Calculated properties

Calculations on AlSc3C [Cmmm, orthorhombic] (in the Sc3AlO lattice) with HSE yield a theoretical electronic band gap of 0.00 eV.

Calculations on ordered Ni5Sn0.5Ge0.5 [C2/m, monoclinic] with r²SCAN yield a theoretical electronic band gap of 0.00 eV.

With HISS, we obtain for MoCu3N4 [Pmn2_1, orthorhombic] a theoretical electronic band gap of 0.00 eV.

With M08-HX, we obtain for NbAlSr2O6 [Fm-3m, cubic] (under uniaxial strain of +1.5% in the [111] direction) a theoretical electronic band gap of 7.59 eV.

Calculations on AgW5 [Cmmm, orthorhombic] ((001)-plane biaxial strain: +2%) with HISS yield a theoretical electronic band gap of 0.00 eV.

With PBEsol+D3, we obtain for CsCuC2 [P42/mmc] (+1.5% uniaxial strain along [110], other dimensions held) a theoretical electronic band gap of 1.67 eV.

Calculations on Al2S2Se [Imm2] with HSE yield a theoretical electronic band gap of 2.17 eV.

With GGA-PBEsol, we obtain for ordered InSn0.5Ge0.5Bi [Pm, monoclinic] a theoretical electronic band gap of 0.00 eV.

Calculations on wolframite InTaO4 [P2/c] (-1% uniaxial strain along [010]) with GGA-PBEsol yield a theoretical electronic band gap of 3.64 eV.

With HSE06+D3(BJ), we obtain for Ti2ZrSe6 [R-3, rhombohedral] ((0001)-plane biaxial strain: +3%) (remark: doubtful: the gap is so narrow that the bands may be crossed or inverted) a theoretical electronic band gap of 0.14 eV.

With HSE, we obtain for BaS2 [Immm, orthorhombic] a theoretical electronic band gap of 2.10 eV. Experimentally, BaS2 (C2/c) has an optical gap of 2.7 eV (give or take 0.1, taken as an indirect gap, at room temperature, from a Tauc plot of transmittance, on a polycrystalline film).

With r2SCAN+rVV10, we obtain for beta-Sn ((110)-plane biaxial strain: -1%) a theoretical electronic band gap of 0.00 eV. In the lab, unstrained Sn (I41/amd) shows a band gap of 0 eV (a metal, no gap).